First-principles data

DFT (PBEsol) run on Nb (space group Fddd), +1.5% biaxial strain in the (010) plane finished: DOS near E_F (about ±0.2 eV) = 1.104 states/eV per atom, ⟨v_F⟩ = 5.509 10⁵ m/s, mean in-plane stress (negative in compression) = 2.784 GPa
hybrid DFT (HSE06) run on TaIrCoNi (space group I-4m2) finished: magnetic moment = 0.5 μB/atom
SG4 run on alpha-AgAlO2, +4.5% shear strain between [0001] and [11-20] finished: computed energy gap = 1.5 eV; vs experiment: unstrained AgAlO2 (3-layer polytype, R-3m): band gap = 3.2 eV (powder, diffuse reflectance)
PET-OMat-S (machine-learned potential) run on Ba4SrTe5 (space group I4/mmm) finished: C44 = 11.36 GPa, Poisson's ratio ν_H in the Hill approximation = 0.255, longitudinal wave velocity of the polycrystalline aggregate = 3.219 km/s, v_t (polycrystal) = 1.846 km/s, θ_D from the mean sound velocity = 173.8 K
DFT (r2SCAN) run on BaAg2SnS2Se2 (space group C2) finished: cell volume per atom = 27 Å3/atom
r2SCAN+D3(BJ) run on InSeH (space group P1) finished: minimum optical phonon frequency ω_min at the Γ point (imaginary modes negative) = 39.36 cm^-1
HSE06+D3(BJ) run on Zr3S4Te2 (space group P3m1), -1% biaxial strain in the (0001) plane finished: computed energy gap = 0.0 eV
HSE06+D3(BJ) run on 1T-HfSe2, at 2 GPa finished: cell volume per atom = 22 Å3/atom